Computed values

MgZnSn$_2$O$_6$ [R3, #146], -0.75% biaxial strain in the (0001) plane by GGA-PBEsol => lattice constant a 5.250 Å, lattice constant c 14.18 Å, density 6.227 g/cm³, mean distance to the nearest neighbour 2.029 Å, shortest distance from Sn to its first shell of neighbours 2.026 Å, longest distance from Sn to its first shell of neighbours 2.142 Å
rocksalt lithium iodide, at 1 GPa by GW (G₀W₀@PBE) => theoretical band gap 6.06 eV; vs measured: LiI (rock salt, Fm-3m) at ambient pressure: band gap 6.1 eV (mostly low-temperature values)
ordered Sc$_{0.5}$Ga$_{0.5}$N [C2/m, #12] by LDA => volume 10.1 Å³ per atom
Ta$_3$AlC$_2$ MAX phase by GGA-PBEsol => volume 13.1 Å³ per atom; vs measured: volume 13.18 Å³/atom (293 K, diffraction)